First-principles data

niobium(III) nitride (NbN) (P$\bar{6}$2m) by PBEsol -> bulk modulus 306 GPa [experiment: NbN (hexagonal epsilon-NbN, P63/mmc): bulk modulus 373.3 GPa (ceramic, 300 K, ultrasonic interferometry)]
(11$\bar{2}$0)-oriented Y$_3$ScO$_6$ surface (R3) by r2SCAN (remark: a learned potential puts a cut that couldn't be used 0.20 J/m² lower) -> semilocal electron affinity 1.24 eV, semilocal ionisation energy 6.39 eV
RbTcO$_3$ (Pm$\bar{3}$m) by r2SCAN+rVV10 -> volume 12 Å³/atom
LiMg$_3$InO$_5$ (Cmcm), interstitial H by the study of a defect in DD-RSH-CAM (with r2SCAN+rVV10's lattice and size correction) -> interstitial hydrogen's donor level below the conduction-band bottom, by DD-RSH-CAM 0.22 eV, defect's acceptor level by DD-RSH-CAM, above the valence-band top 5.75 eV, defect's deepest level by DD-RSH-CAM, from the nearer band edge 0.22 eV, formation energy of interstitial H⁺ at the valence-band top, from H2 gas, by DD-RSH-CAM -2.84 eV